Computed values

AlYN₂ (space group #156) was studied in revPBE, where its hole mass (harmonic mean over directions) equals 2.020 m_e, its shear modulus (Hill average) equals 44.07 GPa, its Young's modulus (Hill average) equals 118.6 GPa, its elastic constant C11 equals 190.8 GPa and its elastic constant C12 equals 83.60 GPa.
Within SevenNet-0 (machine-learned potential), Cd₂Sc (space group #191) (under an applied pressure of 3 GPa) is found to have a volume of 21.3 Å³/atom.
Within PBE0, WSTe (space group P-6m2) (remark: doubtful: the step to a band edge, which was taken from another method's bands, may not hold here) is found to have a calculated band gap of 1.00 eV.
B2 FeCo (space group Pm-3m) was studied in r2SCAN, where its elastic constant C44 equals 143.7 GPa, its largest spin moment on one atom equals 3.045 μB, its Poisson's ratio (Hill average) equals 0.260, its longitudinal speed of sound in a polycrystal equals 6.448 km/s, its transverse speed of sound in a polycrystal equals 3.672 km/s and its elastic Debye temperature equals 539.7 K. When FeCo (Pm-3m) is measured, the ordered moment is 2.9 μB (for Fe, ordered alloy, neutron diffraction and magnetometer).
β-Nb₂N (+1.2% isotropic strain within the (0001) plane) was studied in r2SCAN+D3(BJ)-ATM, where its calculated band gap equals 0.00 eV. In experiments on unstrained Nb2N (phase not stated), the band gap is 0 eV (a metal, no gap).
Ni₃Pt₂Fe₃ (space group #99) (uniaxial [110] strain of -3%) was studied in PBEsol, where its mean transverse strain equals 0.836 %.
Within PBE+D3(BJ), Ga₄TeSe₃ (space group #156) (+1% isotropic strain within the (0001) plane) is found to have a lattice constant a of 3.899 Å, a lattice constant c of 15.93 Å, a density of 5.096 g/cm³, a mean distance to the nearest neighbour of 2.498 Å, a shortest distance from Te to its first shell of neighbours of 2.630 Å and a longest distance from Te to its first shell of neighbours of 2.630 Å.
Ba2ZrSnO6 (space group Fm-3m) (+1.5% uniaxial strain along [111]) was studied in PBE, where its volume equals 15.0 Å³/atom.
InSbTe₃ (space group #8) (under an applied pressure of 1 GPa) was studied in PBEsol, where its lattice constant a equals 13.30 Å, its lattice constant b equals 4.229 Å, its lattice constant c equals 6.451 Å, its density equals 6.017 g/cm³, its mean distance to the nearest neighbour equals 2.792 Å and its shortest distance from In to its first shell of neighbours equals 2.789 Å.
Within rev-vdW-DF2, W₂Ta₂Se₅Te₃ (space group #156) (+3% isotropic strain within the (0001) plane) is found to have a lattice constant a of 3.565 Å, a lattice constant c of 26.34 Å, a density of 8.637 g/cm³, a mean distance to the nearest neighbour of 2.649 Å, a shortest distance from Se to its first shell of neighbours of 2.591 Å and a longest distance from Se to its first shell of neighbours of 2.635 Å.
K2TaNbO6 (space group P4/mmm) was studied in PBEsol, where its lattice constant a equals 3.988 Å, its lattice constant c equals 7.977 Å, its density equals 5.864 g/cm³, its mean distance to the nearest neighbour equals 2.157 Å, its shortest distance from O to its first shell of neighbours equals 1.992 Å and its longest distance from O to its first shell of neighbours equals 1.997 Å.
Cd₃S₂Te (space group #156) was studied in PBE0, where its calculated smallest direct gap equals 1.264 eV.
Pb2ZrSnO6 (space group P4mm) was studied in PBEsol (remark: doubtful: it includes the strain energy of another functional's geometry), where its energy relative to the Pmm2 structure equals -6.21 meV/atom.
Within PBE, AuAgPd₂ (space group #225) is found to have a volume of 16.7 Å³/atom.
Within r2SCAN, Ni₅Ba₂Ge₄ (space group #12) (+0.8% isotropic strain within the (010) plane) is found to have a density of states within about 0.4 eV of the Fermi level of 0.561 states/eV per atom, an energy relative to the unstrained cell of 1.125 meV/atom and a mean in-plane stress, positive in tension of 1.214 GPa.
Within GFN1-xTB (tight binding), GeSi₉ (space group #8) (uniaxial [010] strain of -2%) is found to have a mean electron effective mass of 0.37 m_e.
Within PBE, a sheet of Bi₂S₃ is found to have an electron affinity of 5.36 eV.
Within GW (G₀W₀@LDA), CuSbI4 (space group P2/m) is found to have a calculated band gap of 0.94 eV.
Within PBEsol, a sheet of MoSeTe (remark: doubtful) is found to have a density of states within about 0.2 eV of the Fermi level of 0.220 states/eV per atom.
AlGaY₂O₆ (space group #146) (keeping the Sc₂GaAlO₆ lattice) was studied in PBEsol, where its calculated smallest direct gap equals 4.771 eV.
Mn₂₀Nd₃Ge₆ (space group #225) was studied in PBE, where its volume equals 14.9 Å³/atom.
Within PBEsol, CrNiO₄ (space group #63) (uniaxial [100] strain of +0.5%) is found to have a largest spin moment on one atom of 1.388 μB, an energy relative to the unstrained cell of 0.144 meV/atom and a uniaxial stress, positive in tension of 0.892 GPa.
NiCoSe₂ (space group #164) (+1% isotropic strain within the (0001) plane) was studied in PBEsol, where its lattice constant a equals 3.649 Å, its lattice constant c equals 5.037 Å, its density equals 7.879 g/cm³, its mean distance to the nearest neighbour equals 2.439 Å, its shortest distance from Co to its first shell of neighbours equals 2.422 Å and its longest distance from Co to its first shell of neighbours equals 2.519 Å.
Within PBEsol, NbZrHf₂O₈ (space group #38) (uniaxial [100] strain of +0.75%) is found to have an energy relative to the unstrained cell of 0.438 meV/atom and a uniaxial stress, positive in tension of 1.910 GPa.
Ga₂InAs₂Sb (space group #156) (+1% isotropic strain within the (101̄0) plane) was studied in LDA (remark: doubtful), where its density of states within about 0.2 eV of the Fermi level equals 0.029 states/eV per atom.
Within rev-vdW-DF2, Al₅YN₆ (space group #164) (under an applied pressure of 12 GPa) (remark: doubtful: the gap is so narrow that the bands may be crossed or inverted) is found to have a calculated smallest direct gap of 1.129 eV.
Within PBEsol, NbCoAl2 (space group P4/mmm) is found to have a volume of 14.1 Å³/atom.
Pb₂SSe (space group #10) was studied in PBEsol (remark: doubtful: the gap is so narrow that the bands may be crossed or inverted), where its calculated smallest direct gap equals 0.147 eV. Measurements on PbS0.5Se0.5 (alloy, Fm-3m) find a band gap of 0.33 eV (300 K).
MoSSe (space group #187) (-2% isotropic strain within the (0001) plane) was studied in PBE, where its calculated smallest direct gap equals 1.122 eV.
Zn₅Mg₃O₈ (space group #44) (+0.75% isotropic strain within the (010) plane) was studied in rigid-ion Morse (force field), where its energy relative to the unstrained cell equals 0.893 meV/atom and its mean in-plane stress, positive in tension equals 1.538 GPa.
Within PBE, Bi₅Sb₃ (space group #160) (remark: without LO-TO splitting) is found to have a highest zone-center phonon frequency of 126 cm-1.
Within rSCAN, PdCoGe₂ (space group #31) (uniaxial [100] strain of +3%) is found to have a volume of 14.5 Å³/atom.